Simulation summary

| formula | symmetry | system | experiment | theory | remark | volume [Å³/atom] |
|---|---|---|---|---|---|---|
| PbGe₄S₂Se₃ | R3m, #160 | - | - | DFT (PBEsol) | - | 22.0 |
| VPd₃ | Pm-3m, #221 | uniaxial strain ε = +1.5% along [111] | unstrained VPd3 (I4/mmm): volume = 14.34 Å³/atom (diffraction) | MEAM (force field) | not the ground state | 14.6 |
| ordered Ti₀.₇₅Hf₀.₂₅Zn | P4/mmm, #123 | - | - | MACE-MPA-0 (machine-learned potential) | - | 16.1 |
| ordered MgS₀.₆Te₀.₄ | Imm2, #44 | - | - | PBEsol+D3(BJ) | - | 26.0 |
| PdPt₂Te₆ | R-3, #148 | - | - | DFT-LDA | - | 23.8 |
| ordered Cd₀.₄Zn₀.₆Te | I-4m2, #119 | - | - | r2SCAN meta-GGA | - | 31.1 |
| HfZr₂Al | P4/mmm, #123 | - | - | r2SCAN meta-GGA | - | 20.7 |
| AuCd₂GaTe₄ | I-42m, #121 | - | - | SCAN+rVV10 | - | 31.5 |
| ordered In₀.₅Al₀.₅S | C2/c, #15 | - | - | WC | - | 23.1 |
| MnRuPtAl | F-43m | - | - | HSE06 hybrid DFT | - | 14.0 |
| Li₂InYSe₄ | P2/m, #10 | - | - | PET-MAD-S 1.6 (machine-learned potential) | - | 22.4 |
| Ba₃Au₂Zn₂As₄ | P-3m1, #164 | uniaxial strain ε = +3% along [1-100] | - | SevenNet-l3i5 (machine-learned potential) | - | 27.3 |